Benchmark for Ba2NdSbO6 (Fm-3m)

Volume
- experiment: 15.59 Å³/atom (diffraction)
- calculated, r²SCAN: 15.9 Å³/atom